| Compound | Symmetry | Theory | Remark | Result | measured |
|---|---|---|---|---|---|
| NbV$_7$Te$_8$ | #12 | r2SCAN+rVV10 | - | largest atomic moment 2.55 μB; magnetisation 0.00 T | - |
| Ti$_{11}$CrAl$_6$N$_6$ | #157 | DFT (r2SCAN) | - | largest atomic moment 2.15 μB; magnetisation 0.00 T; size of the spin polarisation at Fermi level 0.00 %; lead of parallel spins over the best other order -78 meV per magnetic atom | - |
| MnInO$_2$(BO$_3$) | #52 | r2SCAN+U | - | largest atomic moment 2.58 μB; magnetisation 0.43 T; lead of parallel spins over the best other order 1 meV per magnetic atom | - |
| Fe$_6$PdCuAl$_8$ | #123 | DFT (r2SCAN) | - | largest atomic moment 2.24 μB; magnetisation 0.24 T; size of the spin polarisation at Fermi level 46 %; lead of parallel spins over the best other order -56 meV per magnetic atom | - |
| ReMn22B6 | Cm | DFT (r2SCAN) | the magnetic order is undecided | largest atomic moment 3.59 μB; magnetisation 0.00 T; size of the spin polarisation at Fermi level 0.00 %; lead of parallel spins over the best other order -254 meV per magnetic atom | - |
| Li$_2$CuFeO$_4$ | #119 | r2SCAN+U | - | largest atomic moment 3.93 μB; magnetisation 0.00 T; lead of parallel spins over the best other order -153 meV per magnetic atom | - |
| YCrO3 | Pnma | r2SCAN+U | - | largest atomic moment 2.38 μB; magnetisation 0.00 T; lead of parallel spins over the best other order -25 meV per magnetic atom | ordered moment 2.96 μB (for Cr, 4.2 K) |
| LiGdCl$_2$ | #194 | DFT (r2SCAN) | - | largest atomic moment 7.27 μB; magnetisation 0.00 T; lead of parallel spins over the best other order -105 meV per magnetic atom | - |
| Cu2TaO4 | I41/amd | DFT (r2SCAN) | - | largest atomic moment 0.39 μB; magnetisation 0.13 T; size of the spin polarisation at Fermi level 100 %; lead of parallel spins over the best other order 8 meV per magnetic atom | - |
| Li$_7$CdMn$_6$S$_7$Br$_7$ | #10 | r2SCAN+U+rVV10 | - | largest atomic moment 4.46 μB; magnetisation 0.00 T; lead of parallel spins over the best other order -37 meV per magnetic atom | - |
| CaCoN | #131 | DFT (PBEsol) | - | largest atomic moment 0.82 μB; magnetisation 0.00 T; size of the spin polarisation at Fermi level 0.00 %; lead of parallel spins over the best other order -37 meV per magnetic atom | - |
| AgZn2FeTe4 | I-42m | r2SCAN+rVV10 | - | largest atomic moment 3.54 μB; magnetisation 0.00 T; lead of parallel spins over the best other order -118.4 meV per magnetic atom | - |
| SrNbWO$_6$ | #19 | DFT (r2SCAN) | the magnetic order is undecided | largest atomic moment 0.20 μB; magnetisation 0.00 T; size of the spin polarisation at Fermi level 0.00 %; lead of parallel spins over the best other order -2 meV per magnetic atom | - |
| RaOs2O6 | P-31m | DFT (r2SCAN) | the magnetic order is undecided | largest atomic moment 1.16 μB; magnetisation 0.00 T | - |
| SrTiC | Cmme | DFT (r2SCAN) | the magnetic order is undecided | largest atomic moment 0.07 μB; magnetisation 0.03 T; size of the spin polarisation at Fermi level 4 % | - |
| MoMnIr6 | P-6m2 | DFT (r2SCAN) | - | largest atomic moment 3.52 μB; magnetisation 0.00 T; size of the spin polarisation at Fermi level 0.00 %; lead of parallel spins over the best other order -107 meV per magnetic atom | - |
| Mn$_2$V$_2$O$_7$ | #43 | r2SCAN+U | the magnetic order is undecided | largest atomic moment 4.06 μB; magnetisation 0.80 T; lead of parallel spins over the best other order 0.0 meV per magnetic atom | Mn2V2O7 (alpha, triclinic, P-1): ordered moment 5.19 μB (single crystal, for Mn, 4 K, single-crystal neutron diffraction refinement) |
| SrMnWO$_6$ | #13 | r2SCAN+U | - | largest atomic moment 2.49 μB; magnetisation 0.00 T; lead of parallel spins over the best other order -12 meV per magnetic atom | - |
| FeIn2SiSe6 | P21212 | r2SCAN+rVV10 | - | largest atomic moment 3.32 μB; magnetisation 0.00 T; lead of parallel spins over the best other order -10 meV per magnetic atom | - |
| K$_4$Ba$_4$Ti$_3$SnRu$_4$O$_{24}$ | #215 | DFT (r2SCAN) | - | largest atomic moment 1.44 μB; magnetisation 0.00 T; lead of parallel spins over the best other order -94 meV per magnetic atom | - |
| VMoS4F | P-1 | r2SCAN+rVV10 | - | largest atomic moment 0.90 μB; magnetisation 0.00 T; size of the spin polarisation at Fermi level 0.00 %; lead of parallel spins over the best other order -75 meV per magnetic atom | - |
| RbAgFeF$_6$ | #62 | r2SCAN+U | - | largest atomic moment 3.99 μB; magnetisation 0.00 T; lead of parallel spins over the best other order -118 meV per magnetic atom | - |
| Ba2CrRuO6 | Fm-3m | DFT (r2SCAN) | - | largest atomic moment 2.24 μB; magnetisation 0.00 T; lead of parallel spins over the best other order -279.8 meV per magnetic atom | - |
| In2CrTe6 | P1 | r2SCAN+rVV10 | - | largest atomic moment 3.09 μB; magnetisation 0.00 T; lead of parallel spins over the best other order -27 meV per magnetic atom | - |